First-principles data

Q: What does PBEsol give for LaBiFe2O6 (lanthanum bismuth iron oxide) (space group R32) (remark: doubtful)?
A: The energy of formation is -1.85 eV per atom.

Q: What does r²SCAN give for the Ag-In-Sn compound AgIn2Sn (space group Cm) (remark: doubtful)?
A: The density of states within about 0.2 eV of the Fermi level is 0.408 states/eV per atom.

Q: What does r²SCAN give for LuGaB2O6 (space group R-3)?
A: The lattice constant a is 4.739 Å, the lattice constant c is 15.29 Å, the density is 6.069 g/cm³ and the mean distance to the nearest neighbour is 1.527 Å.

Task: estimate the PBEsol result for TiTaInC (titanium tantalum indium carbide) (space group P-6m2).
Answer: resistivity at 300 K 25.0 μΩ cm

Task: estimate the PET-MAD-S 1.6 (machine-learned potential) result for CaHg3F8 (calcium mercury fluoride) (space group Pm-3m).
Answer: shear modulus (Hill average) 25.28 GPa, Young's modulus (Hill average) 69.81 GPa, highest zone-centre vibration of the computed cell 378.5 cm⁻¹, energy of mixing from CaF2 and HgF2 in the Fm-3m structure -3.024 meV/atom, Poisson's ratio (Hill average) 0.381 and longitudinal speed of sound in a polycrystal 4.102 km/s

Task: estimate the PBEsol+SOC result for CoNiAgIr (space group Pmm2).
Answer: density of states within about 0.2 eV of the Fermi level 1.357 states/eV per atom, largest spin moment on one atom 1.686 μB and largest orbital moment on one atom, in size 0.078 μB

Task: estimate the r²SCAN+rVV10 result for GeVTe3 (space group R-3).
Answer: density 5.916 g/cm³, mean distance to the nearest neighbour 2.588 Å, lattice constant a 6.944 Å, lattice constant c 20.42 Å and mean distance from the V site to its 6 nearest neighbours 2.805 Å

Task: estimate the r²SCAN result for Ba2LaTaO6 (barium lanthanum tantalum oxide) (space group C2/m) (-2% biaxial strain in the (001) plane).
Answer: lattice constant a 10.32 Å, lattice constant b 5.973 Å, lattice constant c 6.207 Å, density 7.225 g/cm³, mean distance to the nearest neighbour 2.182 Å and shortest distance from O to its first shell of neighbours 1.993 Å

When unstrained HfSiO4 (I41/amd) is measured, the volume is 10.73 Å³/atom (diffraction).
Q: What does OFR2 give for HfSiO4 (space group I41/amd) (-1.5% biaxial strain in the (001) plane)?
A: The volume is 10.5 Å³ per atom.

Task: estimate the PBEsol+SOC result for V4SnN2Se (space group P-6m2) (remark: doubtful).
Answer: density of states within about 0.2 eV of the Fermi level 0.891 states/eV per atom, largest spin moment on one atom 0.708 μB and largest orbital moment on one atom, in size 0.009 μB

Task: estimate the HSE06 result for the Nb-V-Mo compound NbVMo2 (space group P4/mmm).
Answer: bulk modulus 241 GPa

Task: estimate the PBEsol result for TlPO4 (space group I-4) (remark: without LO-TO splitting).
Answer: top optical phonon 979 cm⁻¹

Task: estimate the HSE06 result for KLi5F6 (potassium lithium fluoride) (space group C2/m).
Answer: volume 10.3 Å³ per atom

Task: estimate the LAK result for Rb3YI6 (rubidium yttrium iodide) (space group R-3).
Answer: volume 51.1 Å³ per atom

Task: estimate the PBEsol result for ordered BaAs0.25P2.75 (space group P1).
Answer: volume 24.5 Å³ per atom

Task: estimate the PBEsol result for ordered AlP0.25As0.25Sb0.5 (space group R3m) (+2.4% shear strain between [1-100] and [11-20]).
Answer: energy relative to the unstrained cell 1.681 meV/atom and shear stress 0.889 GPa

Q: What does r²SCAN give for In8PAs6Sb (space group R3m)?
A: The energy of formation is -0.35 eV per atom.

Task: estimate the HSE06 result for Y4NS3 (space group Cmmm).
Answer: energy of formation -2.08 eV per atom

Task: estimate the PBEsol result for Pb3Zn2S3Te2 (space group R3m).
Answer: density of states within about 0.2 eV of the Fermi level 0.028 states/eV per atom

Task: estimate the r²SCAN+rVV10+SOC result for the Ta-V-Sn compound TaVSn2 (space group I4mm) (at 3 GPa).
Answer: density of states within about 0.2 eV of the Fermi level 0.773 states/eV per atom and mean Fermi velocity 3.152 10⁵ m/s

Task: estimate the HSE06 result for Mg2HgZn2O5 (space group R3m).
Answer: calculated smallest direct gap 1.252 eV

Task: estimate the PBEsol result for Sr2PdPtGe6 (strontium palladium platinum germanide) (space group Amm2).
Answer: longitudinal speed of sound in a polycrystal 4.209 km/s, transverse speed of sound in a polycrystal 2.176 km/s and elastic Debye temperature 266.1 K

Task: estimate the rMGGAC result for Ac2O3 (space group P-3m1) (at 12 GPa).
Answer: calculated smallest direct gap 4.423 eV

Task: estimate the MS0 result for Zr2SiN (space group R-3m).
Answer: volume 15.6 Å³ per atom